Cd4SeS3 (space group Pmn21), (100)-oriented surface / r2SCAN+rVV10 / surface energy σ: 0.52 J/m^2
C15 HfNi2 (space group Fd-3m) / r²SCAN / G: 95 GPa / modulus of elasticity in tension: 245 GPa
KTe2F9 (space group P-1), (01-1) surface / r2SCAN+rVV10 / surface energy σ: 0.21 J/m^2
alpha-NaFeO2-type SrHfN2, N vacancy defect (Vac_{N}) / the study of a defect (r2SCAN, against HSE06's band edges) / mid-gap defect formation energy in the most favourable chemical-potential limit: -0.95 eV
La2SbTe3 (space group P4/nmm), (110)-oriented surface / r2SCAN+rVV10 / work function φ: 4.03 eV
BaHf4N6 (space group P21/m), (001)-oriented surface / r²SCAN / surface energy σ: 0.78 J/m^2
NaCl (table salt) (space group P63/mmc) / r²SCAN / calculated smallest valence-to-conduction band separation at the same k-point: 5.46 eV [observed: NaCl (NaCl structure, Fm-3m): band gap 8.5 eV (approximate value)]
Sc2MoO6 (space group P321), (10-10)-oriented surface / r²SCAN / surface energy σ: 1.07 J/m^2
Cu2BeSnTe4 (space group I-42m), (001)-oriented surface, slab: large / the study of adsorption in HSE06+D4 (starting from r2SCAN+rVV10's structures) (remark: at this coverage) / ΔE_ads of H (HSE06-D4): 0.96 eV
sarcopside Fe3(PO4)2 (space group P21/c) / r2SCAN+U (remark: the magnetic order is undecided) / maximum magnetic moment on an individual atom: 3.49 μB / magnetization: 0.31 T / E(lowest non-FM order) − E(FM): -9 meV per magnetic atom
BaYCuS3 (space group Cmcm), (130)-oriented surface / r2SCAN+rVV10 / semilocal electron affinity χ = E_vac − E_C: 2.70 eV / semilocal ionisation potential IP = E_vac − E_V: 4.07 eV
Bi4O3(BO3)2 (space group P21/c) / r2SCAN+rVV10 / compression modulus: 88 GPa
VFeCo4Ga2 (space group R-3m) / r²SCAN / calculated density: 8.58 g/cm^3 / formation energy with respect to competing phases: 7 meV atom⁻¹ / atomisation energy per atom: 4.52 eV atom⁻¹ / N(E_F): 0.25 per eV per atom
LN-type zinc metatitanate, vanadium-on-Ti substitution / the study of a defect in HSE06 (with r2SCAN's lattice and size correction) / donor level below the CBM (HSE06): 2.53 eV / HSE06 acceptor ionisation energy of the defect, measured from the top of the valence band: 2.73 eV / deepest defect level from the nearest band edge (HSE06): 2.15 eV
Mg2Ir5SiB2 (space group P4/mbm) / r²SCAN / V/N: 12.6 Å³ per atom [observed: volume 12.56 Å³/atom (diffraction)]
KTaO3 (space group Pm-3m) / G0W0@r2SCAN (with r2SCAN's spin-orbit coupling added) / minimum vertical band gap from one-shot GW with spin-orbit coupling: 4.39 eV / calculated ΔE_g (direct minus fundamental, SOC-corrected G0W0): 0.65 eV
MgMn2O4 (magnesium manganese(III) oxide) (space group I41/amd) / r²SCAN / calculated electronic band gap: 1.44 eV
triclinic copper(II) tungstate / r²SCAN / maximum magnetic moment on an individual atom: 0.68 μB / magnetization: 0.00 T / E(lowest non-FM order) − E(FM): -15 meV per magnetic atom [observed: ordered moment 0.67 μB (triclinic cuproscheelite, for Cu)]
Heusler Co2FeSn (space group Fm-3m), (110)-oriented surface / r²SCAN / r2SCAN molecular adsorption energy of H2O: -0.40 eV
orthorhombic barium metaniobate (space group C2221), Ag-on-Ba substitution (Ag_{Ba}) / the study of a defect (r2SCAN, against HSE06's band edges) / mid-gap defect formation energy in the most favourable chemical-potential limit: 0.59 eV
Al2GeSe (space group I-42d), (110)-oriented surface, atoms: as cut / r2SCAN+rVV10 / semilocal ionisation potential IP = E_vac − E_V: 5.13 eV / semilocal electron affinity χ = E_vac − E_C: 3.66 eV
Ba3Te4O11 (space group P-1) / r²SCAN / magnetization M: 0.00 μB per atom
Zr7Pd16Ga8Pb (space group Fm-3m) / r²SCAN / calculated electronic band gap: 0.00 eV
Rb2(N3)Br (space group P4/mbm) / r2SCAN+rVV10 / V/N: 23.2 Å³ per atom
Sr3Al2O6 (tristrontium aluminate) (space group R3) / r2SCAN, harmonic / frequency of the lowest-lying optic mode at the Brillouin-zone centre (r²SCAN, imaginary taken as negative): 38 1/cm / max. phonon frequency at q = 0 (r2SCAN, without NAC): 928 1/cm / lowest phonon frequency at cell-doubling wave vectors from r2SCAN (negative values denote imaginary modes): -23 1/cm / max. imag. phonon freq. (r2SCAN, listed as negative, 0 if none): -23 1/cm / highest frequency in the r²SCAN phonon dispersion: 947 1/cm
GdRhTe (space group F-43m) / r²SCAN / calculated density: 9.19 g/cm^3 / formation energy with respect to competing phases: -40 meV atom⁻¹ / atomisation energy per atom: 5.12 eV atom⁻¹
Li3FeCr2O6 (space group C2/m) / r2SCAN+U / G: 84 GPa / modulus of elasticity in tension: 209 GPa
Mn5Fe5Ga2 (space group Cm) / r²SCAN (remark: the magnetic order is undecided) / maximum magnetic moment on an individual atom: 3.44 μB / magnetization: 0.49 T / unsigned degree of spin polarisation at E_F: 14 %
Bi3AsS3 (space group P21/m) / HSE06 / calculated smallest valence-to-conduction band separation at the same k-point: 0.70 eV
CaNi3Ga2 (space group P6/mmm) / r2SCAN+rVV10 / calculated electronic band gap: 0.00 eV
Zn3BeSe4 (space group I-42m) / LDA / compression modulus: 74 GPa
Sr2NiWO6 (strontium nickel tungstate) (space group I4/m), neutral O vacancy defect (Vac_{O}) / r²SCAN / vacancy-induced Δμ_tot: 0.00 μB